Computed values

Task: estimate the HSE06 result for cubic ZrVF6 (Fm-3m, #225).
Answer: clamped-ion dielectric permittivity ε(∞) 2.19, index of refraction 1.48, Δn 0.000, sub-gap reflectivity R 0.038 and optical polarizability 9.24 Å³ per formula unit

Q: What does r2SCAN and r2SCAN+rVV10 give for Sr3Sc2Bi4 (C2/m)?
A: The clamped-ion dielectric permittivity ε(∞) is 12.4, the phonon contribution to the static permittivity is 7.32, the index of refraction is 3.52, the Δn is 0.497, the sub-gap reflectivity R is 0.311 and the optical polarizability is 59.7 Å³ per formula unit.

Q: What does r2SCAN give for tetragonal Ba4Zr3TiO12 (I4mm, #107) (remark: has imaginary modes)?
A: The clamped-ion dielectric permittivity ε(∞) is 4.77, the index of refraction is 2.18, the Δn is 0.011, the sub-gap reflectivity R is 0.138, the optical polarizability is 38.1 Å³ per formula unit and the highest infrared-active longitudinal optical mode frequency is 792 cm⁻¹.

Task: estimate the HSE06 result for rhombohedral NiSn(BO3)2 (R-3, #148).
Answer: clamped-ion dielectric permittivity ε(∞) 3.44, index of refraction 1.86, Δn 0.107, sub-gap reflectivity R 0.090 and optical polarizability 10.1 Å³ per formula unit

Task: estimate the r2SCAN result for orthorhombic Mg3Ta2O8 (Cmce, #64).
Answer: clamped-ion dielectric permittivity ε(∞) 3.29, phonon contribution to the static permittivity 4.52, index of refraction 1.81, Δn 0.010, sub-gap reflectivity R 0.084 and optical polarizability 16.1 Å³ per formula unit

Task: estimate the r2SCAN and r2SCAN+rVV10 result for orthorhombic Ca3BiAs (Pmmn, #59).
Answer: clamped-ion dielectric permittivity ε(∞) 9.16, index of refraction 3.03, Δn 0.097, sub-gap reflectivity R 0.253, optical polarizability 26.4 Å³ per formula unit and highest infrared-active longitudinal optical mode frequency 256 cm⁻¹

Task: estimate the HSE06 result for monoclinic PbS3 (P2_1/m, #11).
Answer: clamped-ion dielectric permittivity ε(∞) 10.5, index of refraction 3.24, Δn 0.842, sub-gap reflectivity R 0.279 and optical polarizability 18.5 Å³ per formula unit

Task: estimate the HSE06 result for monoclinic Zn2Ge3O8 (C2/m, #12).
Answer: clamped-ion dielectric permittivity ε(∞) 3.56, index of refraction 1.89, Δn 0.103, sub-gap reflectivity R 0.094 and optical polarizability 14.8 Å³ per formula unit

Q: What does r2SCAN+U and HSE06 give for monoclinic manganic fluoride (C2/c, #15)?
A: The clamped-ion dielectric permittivity ε(∞) is 2.74, the phonon contribution to the static permittivity is 3.28, the index of refraction is 1.65, the Δn is 0.072, the sub-gap reflectivity R is 0.061 and the optical polarizability is 4.43 Å³ per formula unit.

Task: estimate the HSE06 result for LiNO3 (R-3c).
Answer: clamped-ion dielectric permittivity ε(∞) 2.52, index of refraction 1.59, Δn 0.265, sub-gap reflectivity R 0.051 and optical polarizability 3.79 Å³ per formula unit
Experiment gives it a refractive index of 1.735 (at 589 nm, in the basal plane).

Task: estimate the r2SCAN+rVV10 and HSE06 result for tetragonal CsMnP (P4/nmm, #129).
Answer: clamped-ion dielectric permittivity ε(∞) 6.98, phonon contribution to the static permittivity 3.36, index of refraction 2.64, Δn 0.403, sub-gap reflectivity R 0.203 and optical polarizability 12.5 Å³ per formula unit

Task: estimate the HSE06 result for monoclinic BaLaAgTe3 (P2_1/m, #11).
Answer: clamped-ion dielectric permittivity ε(∞) 6.84, index of refraction 2.61, Δn 0.162, sub-gap reflectivity R 0.200 and optical polarizability 33.7 Å³ per formula unit

Q: What does HSE06 give for orthorhombic CaGd2O4 (Pnma, #62)?
A: The clamped-ion dielectric permittivity ε(∞) is 3.94, the index of refraction is 1.99, the Δn is 0.045, the sub-gap reflectivity R is 0.109 and the optical polarizability is 11.7 Å³ per formula unit.

Q: What does HSE06 give for trigonal BaMoSbO6 (P312, #149)?
A: The clamped-ion dielectric permittivity ε(∞) is 3.78, the index of refraction is 1.95, the Δn is 0.292, the sub-gap reflectivity R is 0.103 and the optical polarizability is 16.2 Å³ per formula unit.

Task: estimate the HSE06 result for Ca3ZnO4 (Pmn21).
Answer: clamped-ion dielectric permittivity ε(∞) 3.15, index of refraction 1.78, Δn 0.022, sub-gap reflectivity R 0.078 and optical polarizability 12.0 Å³ per formula unit

Task: estimate the HSE06 result for CoAl2Cr3S8 (R3m).
Answer: clamped-ion dielectric permittivity ε(∞) 8.48, index of refraction 2.91, Δn 0.000, sub-gap reflectivity R 0.239 and optical polarizability 41.9 Å³ per formula unit

Q: What does HSE06 give for rhombohedral InSiTe (R-3m, #166)?
A: The clamped-ion dielectric permittivity ε(∞) is 9.14, the index of refraction is 3.02, the Δn is 0.224, the sub-gap reflectivity R is 0.253 and the optical polarizability is 15.6 Å³ per formula unit.

Task: estimate the HSE06 result for Cu2MgSiTe3S (Cm).
Answer: clamped-ion dielectric permittivity ε(∞) 7.55, index of refraction 2.75, Δn 0.162, sub-gap reflectivity R 0.218 and optical polarizability 32.6 Å³ per formula unit

Task: estimate the HSE06 result for monoclinic Ba2Ag2SeS2 (C2/m, #12).
Answer: clamped-ion dielectric permittivity ε(∞) 5.69, index of refraction 2.38, Δn 0.134, sub-gap reflectivity R 0.167 and optical polarizability 28.5 Å³ per formula unit

Task: estimate the r2SCAN result for Sr2PN3 (Cmce).
Answer: clamped-ion dielectric permittivity ε(∞) 4.76, phonon contribution to the static permittivity 10.3, index of refraction 2.18, Δn 0.047, sub-gap reflectivity R 0.138 and optical polarizability 11.5 Å³ per formula unit

Q: What does HSE06 give for 3R-tungsten(IV) selenide?
A: The clamped-ion dielectric permittivity ε(∞) is 11.4, the index of refraction is 3.37, the Δn is 1.279, the sub-gap reflectivity R is 0.294 and the optical polarizability is 11.5 Å³ per formula unit.
Experiment gives WSe2 (P63/mmc) a refractive index of 4.5 (at 589 nm, only one index listed). Experiment gives WSe2 (layered, uniaxial, P63/mmc) a size of the birefringence of 1.34 (at 1550 nm, optically negative, spectroscopic ellipsometry).

Task: estimate the HSE06 result for orthorhombic NbO2I (Pnma, #62).
Answer: clamped-ion dielectric permittivity ε(∞) 5.77, index of refraction 2.40, Δn 0.240, sub-gap reflectivity R 0.170 and optical polarizability 11.3 Å³ per formula unit

Q: What does HSE06 give for CaNi2O3(O2) (Pmmn)?
A: The clamped-ion dielectric permittivity ε(∞) is 5.19, the index of refraction is 2.28, the Δn is 0.710, the sub-gap reflectivity R is 0.152 and the optical polarizability is 14.3 Å³ per formula unit.

Task: estimate the r2SCAN and HSE06 result for tetragonal CuPd2F6 (P4_2/mnm, #136) (remark: has imaginary modes).
Answer: clamped-ion dielectric permittivity ε(∞) 3.03, index of refraction 1.74, Δn 0.002, sub-gap reflectivity R 0.073, optical polarizability 11.3 Å³ per formula unit and highest infrared-active longitudinal optical mode frequency 523 cm⁻¹

Task: estimate the HSE06 result for rhombohedral La2MgSiO6 (R-3, #148).
Answer: clamped-ion dielectric permittivity ε(∞) 4.14, index of refraction 2.03, Δn 0.014, sub-gap reflectivity R 0.116 and optical polarizability 13.5 Å³ per formula unit

Task: estimate the r2SCAN and r2SCAN+rVV10 result for rhombohedral CaSn(H2PO2)6 (R-3, #148).
Answer: clamped-ion dielectric permittivity ε(∞) 2.57, phonon contribution to the static permittivity 2.16, index of refraction 1.60, Δn 0.033, sub-gap reflectivity R 0.054 and optical polarizability 31.2 Å³ per formula unit

Task: estimate the r2SCAN result for rhombohedral calcium metastannate (R-3c, #167) (remark: has imaginary modes).
Answer: clamped-ion dielectric permittivity ε(∞) 3.89, index of refraction 1.97, Δn 0.037, sub-gap reflectivity R 0.107, optical polarizability 7.34 Å³ per formula unit and highest infrared-active longitudinal optical mode frequency 754 cm⁻¹

Q: What does HSE06 give for orthorhombic MgHgS2 (Pmc2_1, #26)?
A: The clamped-ion dielectric permittivity ε(∞) is 5.18, the index of refraction is 2.28, the Δn is 0.052, the sub-gap reflectivity R is 0.152 and the optical polarizability is 13.5 Å³ per formula unit.

Q: What does HSE06 give for orthorhombic KTlBr4 (Pnna, #52)?
A: The clamped-ion dielectric permittivity ε(∞) is 3.40, the index of refraction is 1.84, the Δn is 0.006, the sub-gap reflectivity R is 0.088 and the optical polarizability is 22.3 Å³ per formula unit.

Task: estimate the r2SCAN and r2SCAN+rVV10 result for rhombohedral KNdTe2 (R-3m, #166).
Answer: clamped-ion dielectric permittivity ε(∞) 6.10, phonon contribution to the static permittivity 6.72, index of refraction 2.47, Δn 0.421, sub-gap reflectivity R 0.179 and optical polarizability 22.2 Å³ per formula unit

Q: What does HSE06 give for orthorhombic Li2BeCl4 (Pnma, #62)?
A: The clamped-ion dielectric permittivity ε(∞) is 2.72, the index of refraction is 1.65, the Δn is 0.022, the sub-gap reflectivity R is 0.060 and the optical polarizability is 11.5 Å³ per formula unit.

Q: What does r2SCAN give for monoclinic samarium calcium oxoborate (Cm, #8)?
A: The clamped-ion dielectric permittivity ε(∞) is 3.04, the phonon contribution to the static permittivity is 7.51, the index of refraction is 1.74, the Δn is 0.034, the sub-gap reflectivity R is 0.073 and the optical polarizability is 21.9 Å³ per formula unit.